Calculated properties

ordered PdAl0.75Ga0.25 (R3) was studied in PET-MAD-S 1.6 (machine-learned potential) (remark: without LO-TO splitting), where its highest phonon wavenumber at q = 0 (without LO–TO splitting) equals 320 cm^-1.

AlGaInSb3 (P3m1) was studied in PET-MAD-S 1.6 (machine-learned potential) (remark: without LO-TO splitting), where its highest phonon wavenumber at q = 0 (without LO–TO splitting) equals 313 cm^-1.

Within DFT (PBE), Ti2N2O (Cmc21) (remark: without LO-TO splitting) is found to have a highest phonon wavenumber at q = 0 (without LO–TO splitting) of 848 cm^-1.

A two-dimensional crystal of SbInSe2Te (both in-plane lattice constants changed by +0.5%) was studied in PBE+D3 (remark: without LO-TO splitting), where its highest phonon wavenumber at q = 0 (without LO–TO splitting) equals 189 cm^-1.

ZnMg2O3 (I4/mmm) (biaxial ε∥ = +0.75%, (001) plane) was studied in DFT (PBEsol) (remark: without LO-TO splitting), where its highest phonon wavenumber at q = 0 (without LO–TO splitting) equals 560 cm^-1.

Within Stillinger-Weber (force field), CdHgZnS3 (Imm2) (remark: without LO-TO splitting) is found to have a highest phonon wavenumber at q = 0 (without LO–TO splitting) of 442 cm^-1.

ordered Ta0.5Nb0.5P (P-6m2) (at a pressure of 8 GPa) was studied in r²SCAN+rVV10 (remark: without LO-TO splitting), where its highest phonon wavenumber at q = 0 (without LO–TO splitting) equals 425 cm^-1.

SiPbN2F2 (Cmmm) was studied in DFT-LDA (remark: doubtful; without LO-TO splitting), where its highest phonon wavenumber at q = 0 (without LO–TO splitting) equals 720 cm^-1.

Within DFT (r2SCAN), Fe3Sn (Fm-3m) (remark: without LO-TO splitting) is found to have a highest phonon wavenumber at q = 0 (without LO–TO splitting) of 254 cm^-1.

Within DFT (PBEsol), rock-salt TiN (remark: without LO-TO splitting) is found to have a highest phonon wavenumber at q = 0 (without LO–TO splitting) of 536 cm^-1.

Within DFT (PBEsol), MnNi2P (Fm-3m) (remark: without LO-TO splitting) is found to have a highest phonon wavenumber at q = 0 (without LO–TO splitting) of 254 cm^-1.

ordered Sc0.5In0.5N (P4/mmm) was studied in DFT (PBEsol) (remark: without LO-TO splitting), where its highest phonon wavenumber at q = 0 (without LO–TO splitting) equals 507 cm^-1.

Within PET-OMat-S (machine-learned potential), In3Ag4Au (P-6m2) (remark: without LO-TO splitting) is found to have a highest phonon wavenumber at q = 0 (without LO–TO splitting) of 153 cm^-1.

Within DFT (PBEsol), TaScO4 (Cmmm) (cell parameters taken from AlTaO4) (remark: without LO-TO splitting) is found to have a highest phonon wavenumber at q = 0 (without LO–TO splitting) of 967 cm^-1.

ScAlN2 (P3m1) was studied in PET-MAD-S 1.6 (machine-learned potential) (remark: without LO-TO splitting), where its highest phonon wavenumber at q = 0 (without LO–TO splitting) equals 779 cm^-1.

Experimentally, unstrained BiAgCs2Cl6 (Fm-3m) has a highest zone-centre phonon of 280 cm⁻¹ (single crystal, Raman spectroscopy at 532 nm). BiAgCs2Cl6 (Fm-3m) (cell parameters taken from Cs2AgInCl6) was studied in optB88-vdW (remark: without LO-TO splitting), where its highest phonon wavenumber at q = 0 (without LO–TO splitting) equals 310 cm^-1.

β-Sn3N4 was studied in DFT (PBE) (remark: without LO-TO splitting), where its highest phonon wavenumber at q = 0 (without LO–TO splitting) equals 728 cm^-1.

Within PET-OMat-S+D3(BJ) (machine-learned potential), MnMgTe2 (Pmn21) (remark: not the ground state; without LO-TO splitting) is found to have a highest phonon wavenumber at q = 0 (without LO–TO splitting) of 260 cm^-1.

AlPS4 (I222) was studied in rev-vdW-DF2 (remark: without LO-TO splitting), where its highest phonon wavenumber at q = 0 (without LO–TO splitting) equals 564 cm^-1.

Within EAM (force field), tetrataenite (FeNi) (remark: without LO-TO splitting) is found to have a highest phonon wavenumber at q = 0 (without LO–TO splitting) of 512 cm^-1.

delafossite AgLuO2 was studied in DFT (PBEsol) (remark: without LO-TO splitting), where its highest phonon wavenumber at q = 0 (without LO–TO splitting) equals 620 cm^-1.

ordered PbS0.5Se0.5 (P3m1) was studied in WC (remark: doubtful; without LO-TO splitting), where its highest phonon wavenumber at q = 0 (without LO–TO splitting) equals 192 cm^-1.

HgF2 (P42/mnm) was studied in PET-OMat-S+D3(BJ) (machine-learned potential) (remark: without LO-TO splitting), where its highest phonon wavenumber at q = 0 (without LO–TO splitting) equals 450 cm^-1.

In2PN (P-4m2) was studied in DFT (PBEsol) (remark: without LO-TO splitting), where its highest phonon wavenumber at q = 0 (without LO–TO splitting) equals 427 cm^-1.